First-principles data

Ca$_{4}$Sr$_{2}$TeSe$_{5}$ (C2), [100]–[010] shear strain: +3.38% by SevenNet-l3i5+D3(BJ) (machine-learned potential) (remark: without LO-TO splitting) → highest zone-center phonon 226 cm⁻¹
TeO2 (C2/c) by BEEF-vdW (remark: doubtful: it relaxed to a cell whose proportions differ from the given one's by over 8%; without LO-TO splitting) → highest zone-center phonon 646 cm⁻¹; vs measured: TeO2 (P43212): highest zone-centre phonon = 786 cm⁻¹ (single crystal, 85 K, Raman scattering)
TiRhAl2 (I4/mmm), at 4.5 GPa by r2SCAN meta-GGA (remark: without LO-TO splitting) → highest zone-center phonon 375 cm⁻¹
GaZnNi (Imma) by PET-OMat-S (machine-learned potential) (remark: without LO-TO splitting) → highest zone-center phonon 297 cm⁻¹
SiSn (P6$_{3}$mc) by DFT (PBEsol) (remark: without LO-TO splitting) → highest zone-center phonon 347 cm⁻¹
CaCuO2 (P4/mmm) by PET-OMAD-S (machine-learned potential) (remark: without LO-TO splitting) → highest zone-center phonon 587 cm⁻¹; vs measured: CaCuO2 (infinite-layer, P4/mmm): highest zone-centre phonon = 573 cm⁻¹ (film, 300 K, infrared reflectivity)
hcp Pd (P6$_{3}$/mmc) by vdW-DF-cx (remark: without LO-TO splitting) → highest zone-center phonon 217 cm⁻¹
L12 CdPt$_{3}$, (001) plane strained biaxially by +1.6% by DFT-LDA (remark: without LO-TO splitting) → highest zone-center phonon 198 cm⁻¹
CdHOBr (P6$_{3}$mc) by DFT (PBEsol) (remark: without LO-TO splitting) → highest zone-center phonon 3544 cm⁻¹
Be4Zn4S5Se3 (R3m) by PET-OMAD-S (machine-learned potential) (remark: without LO-TO splitting) → highest zone-center phonon 603 cm⁻¹
ZrSc$_{3}$Sb$_{2}$ (P$\bar{4}$m2) by DFT (PBEsol) (remark: without LO-TO splitting) → highest zone-center phonon 271 cm⁻¹
wurtzite CdTe (P6$_{3}$mc), (11$\bar{2}$0) plane strained biaxially by +3% by Stillinger-Weber (force field) (remark: without LO-TO splitting) → highest zone-center phonon 164 cm⁻¹; vs measured: unstrained CdTe (F-43m): highest zone-centre phonon = 141 cm⁻¹ (Raman scattering)
ScSrBa$_{2}$ (Pmmm) by DFT (PBEsol) (remark: without LO-TO splitting) → highest zone-center phonon 121 cm⁻¹
Ga$_{5}$N$_{2}$As$_{3}$ (R3m), keeping the Ga$_{5}$N$_{2}$P$_{3}$ lattice by PET-MAD-S 1.6 (machine-learned potential) (remark: without LO-TO splitting) → highest zone-center phonon 681 cm⁻¹
BiCaO$_{3}$ (R3), under 10 GPa by r2SCAN+D3(BJ)-ATM (remark: without LO-TO splitting) → highest zone-center phonon 661 cm⁻¹
LuTe (P$\bar{6}$m2), keeping the ZrTe lattice by DFT (PBEsol) (remark: without LO-TO splitting) → highest zone-center phonon 203 cm⁻¹
CaLaIrGa (Amm2) by DFT (PBEsol) (remark: without LO-TO splitting) → highest zone-center phonon 203 cm⁻¹
TiTe$_{2}$ (Fd$\bar{3}$m) by CHGNet 0.3.0 (machine-learned potential) (remark: without LO-TO splitting) → highest zone-center phonon 183 cm⁻¹
SnCdCu$_{2}$STe$_{3}$ (Cm), under 2 GPa by r2SCAN meta-GGA (remark: without LO-TO splitting) → highest zone-center phonon 304 cm⁻¹
SnAg$_{4}$Au (C2/m) by PET-OMat-S (machine-learned potential) (remark: without LO-TO splitting) → highest zone-center phonon 140 cm⁻¹
Ag2CdSe4 (I41/a) by DFT (PBEsol) (remark: without LO-TO splitting) → highest zone-center phonon 243 cm⁻¹
Cd2HgS2Te (Imm2), +3% biaxial strain in the (010) plane, other dimensions held by r2SCAN meta-GGA (remark: without LO-TO splitting) → highest zone-center phonon 248 cm⁻¹
ZrHf$_{2}$SSe$_{5}$ (Cm), biaxially strained by +2% in the (001) plane, cell otherwise fixed by MACE-MPA-0+D3(BJ) (machine-learned potential) (remark: without LO-TO splitting) → highest zone-center phonon 276 cm⁻¹
TiRh2In (P4/mmm) by PET-MAD-S 1.6 (machine-learned potential) (remark: doubtful: it relaxed to a cell whose proportions differ from the given one's by over 8%; without LO-TO splitting) → highest zone-center phonon 269 cm⁻¹